First-principles data

hexagonal Gd2O3 (P-3m1, no. 164), -0.5% biaxial strain in the (0001) plane by SevenNet-l3i5 (machine-learned potential) → average volume per atom 14 Å³/atom; vs experiment: unstrained Gd2O3 (Ia-3): volume 15.80 Å³/atom (293 K, diffraction)
orthorhombic YSc2In2N5 (Immm, no. 71) by SevenNet-0 (machine-learned potential) → average volume per atom 13 Å³/atom
HfZr2NbN4 (R3m), +1.5% uniaxial strain along [0001] by MACE-MPA-0 (machine-learned potential) → average volume per atom 12 Å³/atom
trigonal ordered Sn0.375Ge0.375Si0.25 (P3m1, no. 156) by PBEsol → average volume per atom 26 Å³/atom
trigonal Zr6CO (P312, no. 149) by PBE → average volume per atom 19 Å³/atom
MnRu3 (P4/mmm) by PBE (remark: doubtful) → average volume per atom 13 Å³/atom
GaAlO3 (R3c) by PBE → average volume per atom 9 Å³/atom
tetragonal ordered BaZr0.5Ti0.5O3 (P4/mmm, no. 123), +1% uniaxial strain along [110] by MACE-MPA-0 (machine-learned potential) → average volume per atom 14 Å³/atom
tetragonal KLiTe (P4/nmm, no. 129), -1% biaxial strain in the (001) plane by SevenNet-l3i5 (machine-learned potential) → average volume per atom 30 Å³/atom; vs experiment: unstrained KLiTe (P4/nmm): volume 30.12 Å³/atom (diffraction)
orthorhombic CoCu (Cmmm, no. 65), at 6 GPa by MACE-MPA-0 (machine-learned potential) → average volume per atom 11 Å³/atom
monoclinic AlTaO4 (C2/c, no. 15), +0.75% biaxial strain in the (001) plane by SevenNet-0 (machine-learned potential) → average volume per atom 10 Å³/atom; vs experiment: unstrained AlTaO4 (C2/m): volume 11.73 Å³/atom (diffraction)
trigonal RhCo6Ni5 (P3m1, no. 156) by PET-OMat-S (machine-learned potential) → average volume per atom 11 Å³/atom
CoCu2 (I4/mmm) by PET-OMat-S (machine-learned potential) → average volume per atom 12 Å³/atom
monoclinic ordered Si0.5Ge2.5N4 (Pm, no. 6), -0.75% biaxial strain in the (001) plane by PBEsol → average volume per atom 12 Å³/atom
CsCl-type LaHg (Pm-3m, no. 221) by LDA → average volume per atom 27 Å³/atom; vs experiment: volume 28.85 Å³/atom (diffraction)
orthorhombic V3Co2Ni2C7 (Cmcm, no. 63) by PBE → average volume per atom 9 Å³/atom
tetragonal Ba2Hf2O5S (I4/mmm, no. 139), -1.5% uniaxial strain along [110] by SevenNet-0 (machine-learned potential) → average volume per atom 16 Å³/atom
orthorhombic ordered ZnSe0.5Te0.5 (Pmc21, no. 26), Pm order with 67% unlike pairs by PBEsol → average volume per atom 25 Å³/atom
Zr4TaNbMo2N8 (Fmm2), +3% biaxial strain in the (001) plane by PBEsol → average volume per atom 11 Å³/atom
trigonal In3As2Sb (P3m1, no. 156) by PBE → average volume per atom 32 Å³/atom
TiPtSi (F-43m), +1% uniaxial strain along [001] by RPBE → average volume per atom 17 Å³/atom
monoclinic ordered Ga0.8In0.2P0.6As0.4 (Cm, no. 8) by PBEsol → average volume per atom 22 Å³/atom
monoclinic ordered Cd0.5Zn0.5S0.2Te0.8 (Cm, no. 8), +2% biaxial strain in the (100) plane by Stillinger-Weber (force field) → average volume per atom 30 Å³/atom
simple cubic Sn by PET-OMAD-S (machine-learned potential) → average volume per atom 28 Å³/atom; vs experiment: Sn (I41/amd): volume 27.06 Å³/atom (298 K, diffraction)